DFT results

When C14 Laves phase Cr2Ti is calculated with DFT-PBEsol, the second-order elastic constant C33 is 313 GPa, the second-order elastic constant C44 is 60.3 GPa and the second-order elastic constant C66 is 93.0 GPa. When CsLu7S11 (Cmce, #64) is calculated with DFT-r2SCAN, the formation enthalpy is -2.30 eV atom⁻¹. We ran LAK on neodymium orthoferrite (NdFeO3) (remark: 4f levels left out) and found that its theoretical energy band gap is 2.15 eV. In experiments on NdFeO3 (Pnma), the optical gap is 2.06 eV (orthorhombic). We ran revPBE on cubic BaTiO3 (Pm-3m) and found that its mean atomic volume is 13.2 A^3/atom. Measurements on it find a volume of 13.61 Å³/atom (diffraction). When Bi2O2Se (I4/mmm) is calculated with revPBE, the formation enthalpy is -0.83 eV atom⁻¹. Measurements on Bi2O2Se (I4/mmm) find a formation enthalpy of -438 kJ/mol (give or take 0.035, at 298 K, from decomposition pressures). When trigonal Se (P3221) is calculated with DFT-PBEsol, the theoretical energy band gap is 0.40 eV. Measurements on Se (P3221) find a band gap of 1.8 eV (0 K). When scheelite-type calcium molybdenum oxide is calculated with DFT (LDA), the high-frequency dielectric constant is 4.24. We ran r2SCAN0 on sodium bromate (P2_13, #198) and found that its Debye characteristic temperature is 325 K. As measured, NaBrO3 (P213) has a Debye temperature of 247 K. When copper(II) metaborate (I-42d, #122) is calculated with DFT (LDA), the spin moment of copper is 0.61 μB. We ran G0W0 from r2SCAN on dicesium tin hexaiodide (Fm-3m, #225) (r2SCAN+rVV10 optimized structure) and found that its theoretical Eg^dir is 1.55 eV. When HoB2 (P6/mmm) is calculated with optB88-vdW, the mean atomic volume is 11.9 A^3/atom. Measurements on it find a volume of 11.85 Å³/atom (diffraction). When spinel cobalt(II) chromite (Fd-3m, #227) is calculated with DFT-r2SCAN, the cohesive energy (Ec) is 5.41 eV atom⁻¹. When scheelite-type hafnium germanate is calculated with DFT-PBE, the B0 is 210 GPa. As measured, it has a bulk modulus of 242 GPa. When Ni3TeO6 (R3) is calculated with r2SCAN0, the theoretical energy band gap is 5.01 eV. As measured, it has an optical gap of 2.6 eV (roughly, the onset of strong interband transitions, at 4.2 and 300 K, from optical transmittance, on a single crystal). We ran PBE0 on CuAs2O4 (P42/mbc) and found that its spin moment of copper is 0.76 μB. When Ba2YTaO6 (Fm-3m) is calculated with DFT-PBE, the formation enthalpy is -3.17 eV atom⁻¹.